TiGeSi in F222, Ga substituting for Si (Ga_Si), 1 in 12
functional: r²SCAN
unit-cell parameter a: 4.906 Å
lattice parameter b: 8.444 Å
unit-cell parameter c: 8.678 Å
avg. dopant–NN distance (10 neighbors): 2.753 Å
relative change in volume per atom: 0.628 %

GaAl2NAs2 in Imm2
functional: GGA-PBE
unit-cell parameter a: 3.792 Å
lattice parameter b: 11.35 Å
unit-cell parameter c: 5.219 Å

tistarite (Ti₂O₃)
functional: GGA-PBE
unit-cell parameter a: 5.103 Å
unit-cell parameter c: 14.02 Å
density: 4.530 g/cm3
mean distance to the closest neighbouring atom: 2.022 Å
shortest interatomic contact: 2.022 Å
lab value: a = 5.16, c = 13.57 Å, density = 4.58 g/cm³ (corundum type, 298 K)

Zr₂SSe₂Te in P3m1, Bi substituting for Te (Bi_Te) (site 2 of 2), 1 in 8
functional: r²SCAN+D3(BJ)
unit-cell parameter a: 3.694 Å
unit-cell parameter c: 26.41 Å
avg. dopant–NN distance (3 neighbors): 3.222 Å
relative change in volume per atom: -0.585 %

WMoS₄ in Pmma, P substituting for S (P_S) (next to 1 Mo and 2 W), 1 in 16
functional: r²SCAN+D3(BJ)
unit-cell parameter a: 12.16 Å
lattice parameter b: 3.184 Å
unit-cell parameter c: 5.512 Å
avg. dopant–NN distance (3 neighbors): 2.407 Å
relative change in volume per atom: -0.782 %

Al₄Se₃S in P3m1, Cd substituting for Al (Cd_Al) (site 2 of 4), under +3% of biaxial strain in the (0001) plane, 1 in 16
functional: PBE+D3(BJ)
unit-cell parameter a: 3.794 Å
unit-cell parameter c: 15.70 Å
avg. dopant–NN distance (4 neighbors): 2.625 Å
relative change in volume per atom: -0.999 %

TiTaC2 in R-3m, B substituting for C, 1 in 14
functional: GGA-PBEsol
unit-cell parameter a: 3.102 Å
unit-cell parameter c: 15.13 Å
avg. dopant–NN distance (6 neighbors): 2.219 Å
relative change in volume per atom: 0.659 %

zinc-blende SiGe in F-43m
functional: GGA-PBEsol
unit-cell parameter a: 5.557 Å

Ga₂NP in P3m1, under -2% of biaxial strain in the (0001) plane
functional: GGA-PBE
unit-cell parameter a: 3.484 Å
unit-cell parameter c: 5.955 Å

corundum-type In₂O₃ in R-3c
functional: GGA-PBEsol
unit-cell parameter a: 5.507 Å
unit-cell parameter c: 14.52 Å
lab value: a = 5.487, c = 14.51 Å (α, corundum)

MgZn5O6 in P3m1, Li substituting for Zn (site 4 of 5), 1 in 15
functional: GGA-PBEsol
unit-cell parameter a: 3.236 Å
unit-cell parameter c: 15.55 Å
avg. dopant–NN distance (4 neighbors): 1.986 Å
relative change in volume per atom: -0.905 %

HfTiZr₂O₈ in C222
functional: GGA-PBEsol
unit-cell parameter a: 5.558 Å
lattice parameter b: 10.39 Å
unit-cell parameter c: 5.565 Å

CoAg₃Al₆ in P3m1
functional: GGA-PBE
unit-cell parameter a: 4.304 Å
unit-cell parameter c: 10.48 Å

WMoO₂S₂ in P-6m2
functional: PBE+D3(BJ)
unit-cell parameter a: 2.971 Å
unit-cell parameter c: 11.25 Å

pyrite-type PtBi2 in Pa-3
functional: r²SCAN
unit-cell parameter a: 6.770 Å
lab value: a = 6.697 Å (293 K, X-ray powder diffraction)

α-Si₃N₄, C substituting for N (C_N) (site 3 of 4), 1 in 16
functional: GGA-PBE
unit-cell parameter a: 7.824 Å
unit-cell parameter c: 5.692 Å
avg. dopant–NN distance (3 neighbors): 1.816 Å
relative change in volume per atom: 1.319 %

Hf2ZrAl in Pmm2
functional: GGA-PBEsol
unit-cell parameter a: 3.091 Å
lattice parameter b: 4.962 Å
unit-cell parameter c: 5.289 Å

CdMgSSe in P3m1
functional: GGA-PBE
unit-cell parameter a: 4.227 Å
unit-cell parameter c: 6.831 Å

Nb2CuAl in Pmmm, Ga substituting for Al, under -0.5% of biaxial strain in the (001) plane ({100} on the underlying tetragonal axes), 12.5% Ga
functional: GGA-PBEsol
unit-cell parameter a: 2.795 Å
lattice parameter b: 4.000 Å
unit-cell parameter c: 5.504 Å
avg. dopant–NN distance (12 neighbors): 2.796 Å
relative change in volume per atom: 0.074 %

Ge₄SSe₃ in Pm, Al substituting for Ge (Al_Ge) (site 4 of 4), 12.5% Al
functional: r²SCAN+rVV10
unit-cell parameter a: 4.713 Å
lattice parameter b: 3.734 Å
unit-cell parameter c: 10.25 Å
avg. dopant–NN distance (3 neighbors): 2.469 Å
relative change in volume per atom: -2.219 %

Zn₂Mn₃O₈ in P6₃mc
functional: GGA-PBEsol
unit-cell parameter a: 5.726 Å
unit-cell parameter c: 9.226 Å

InGaPAs in R3m, S substituting for P, 1 in 7
functional: GGA-PBE
unit-cell parameter a: 4.154 Å
unit-cell parameter c: 20.39 Å
avg. dopant–NN distance (4 neighbors): 2.605 Å
relative change in volume per atom: 1.246 %

In3Ga2AlP6 in P3m1
functional: GGA-PBEsol
unit-cell parameter a: 4.004 Å
unit-cell parameter c: 19.66 Å

GaAl₂N₃ in Pmmm, Pb substituting for Al (Pb_Al) (site 1 of 3), 1 in 16
functional: GGA-PBE
unit-cell parameter a: 2.968 Å
lattice parameter b: 4.198 Å
unit-cell parameter c: 8.910 Å
avg. dopant–NN distance (6 neighbors): 2.288 Å
relative change in volume per atom: 4.164 %

ScInAl₂O₆ in Cm
functional: GGA-PBEsol
unit-cell parameter a: 12.73 Å
lattice parameter b: 3.144 Å
unit-cell parameter c: 5.886 Å
density: 4.457 g/cm3
mean distance to the closest neighbouring atom: 1.836 Å
average nearest-neighbor distance around In (CN = 6): 2.168 Å

GdCo₃B₂ in P6/mmm
functional: DFT-LDA
unit-cell parameter a: 4.931 Å
unit-cell parameter c: 2.934 Å
lab value: a = 5.074, c = 3.039 Å (diffraction)

InAl₃, (0001)-cut slab, about 8 Å thick
functional: GGA-PBE
unit-cell parameter a: 5.926 Å
mean distance to the closest neighbouring atom: 2.905 Å
thickness between the outermost atoms: 5.508 Å

WMo3S8 in Pmm2, Se substituting for S (site 4 of 4), 1 in 16
functional: r²SCAN+D3(BJ)
unit-cell parameter a: 3.177 Å
lattice parameter b: 12.40 Å
unit-cell parameter c: 5.503 Å
avg. dopant–NN distance (3 neighbors): 2.519 Å
relative change in volume per atom: 0.955 %

Pt₂Ni₂GeSi₃ in Pm
functional: GGA-PBEsol
unit-cell parameter a: 5.383 Å
lattice parameter b: 3.474 Å
unit-cell parameter c: 5.849 Å

Hf₄Ti₄Si₅ in Cmmm, As substituting for Si (As_Si) (site 2 of 4), 1 in 10
functional: GGA-PBE
unit-cell parameter a: 8.084 Å
lattice parameter b: 8.767 Å
unit-cell parameter c: 6.778 Å
avg. dopant–NN distance (8 neighbors): 2.696 Å
relative change in volume per atom: 0.192 %

SrCaTi₂O₆, (100)-cut slab, about 8 Å thick
functional: GGA-PBE
unit-cell parameter a: 5.474 Å
lattice parameter b: 7.882 Å
mean distance to the closest neighbouring atom: 1.997 Å
thickness between the outermost atoms: 7.410 Å

ZrNbO4 in P-4m2, Hf substituting for Zr, 1 in 4
functional: r²SCAN
unit-cell parameter a: 3.570 Å
unit-cell parameter c: 5.121 Å
avg. dopant–NN distance (4 neighbors): 2.037 Å
relative change in volume per atom: -0.390 %